{"formula": "FeCo2Se4", "sg": "C2/m", "case": "(001) surface, 10.7 Å film", "xc": "PET-OMat-S (machine-learned potential)", "surface energy per unit area [J/m^2]": 0.8}
{"formula": "zincblende aluminum arsenide", "case": "Al_As⁰ defect, calculated in a cell of 32 atoms", "xc": "r2SCAN", "remark": "doubtful", "total magnetization of the cell [μ_B]": 2}
{"formula": "hafnium orthosilicate", "sg": "Cmmm", "case": "(010) slab, film 13.0 angstroms in thickness", "xc": "PBEsol", "electron affinity (EA) [eV]": 5.7}
{"formula": "trigonal tellurium", "sg": "P3121", "case": "Sb_Te defect, 1 of 27 replaced", "xc": "PET-MAD-S 1.6+D3(BJ) (machine-learned potential)", "substitution energy [eV]": 0.1}
{"formula": "ordered AlP0.5As0.5", "sg": "R3m", "case": "(11-20) slab, film 5.9 angstroms in thickness", "xc": "HSE06@PBE", "calculated lowest direct band-gap energy E_dir [eV]": 0.965}
{"formula": "L12 MnPt3", "sg": "Pm-3m", "case": "(111) slab, film 20.1 angstroms in thickness", "xc": "r2SCAN", "calculated VBM–CBM gap [eV]": 0.0}
{"formula": "Heusler MnNi2Sb", "case": "Li_Ni defect, 25% Li-doped", "xc": "r2SCAN+rVV10", "density of states within about 0.4 eV of the Fermi energy [states/eV per atom]": 0.338, "spin polarization ratio near the Fermi energy [%]": 0.31, "total magnetization of the cell [μ_B]": 8.794, "largest local magnetic moment (spin contribution) [μ_B]": 3.979}
{"formula": "1T'-molybdenum ditelluride", "case": "two-dimensional (2D) nanosheet, layer number N = 1", "xc": "LDA", "work function [eV]": 4.7, "experimental value": "MoTe2 (1T' (monoclinic), P21/m): work function = 4.5 eV (film, UPS)"}
{"formula": "La2O6S", "sg": "C2/c", "case": "(001) slab, film 4.0 angstroms in thickness", "xc": "PBEsol", "ionisation energy [eV]": 5.3}
{"formula": "Mg2O3Zn", "sg": "P-1", "case": "v_O⁰ defect (site 2 of 4), 24-atom supercell, referenced to the pure elements", "xc": "SevenNet-l3i5 (machine-learned potential)", "defect formation enthalpy ΔH_f [eV]": 6.1}
{"formula": "Ge2Si5", "sg": "R3m", "case": "B substituting for Si (site 4 of 10), 1 in 30", "xc": "PET-OMat-S (machine-learned potential)", "substitution energy [eV]": 0.6}
{"formula": "scotlandite (lead(II) sulfite)", "case": "(010) slab, film 8.0 angstroms in thickness", "xc": "PBEsol", "ionisation energy [eV]": 6.0}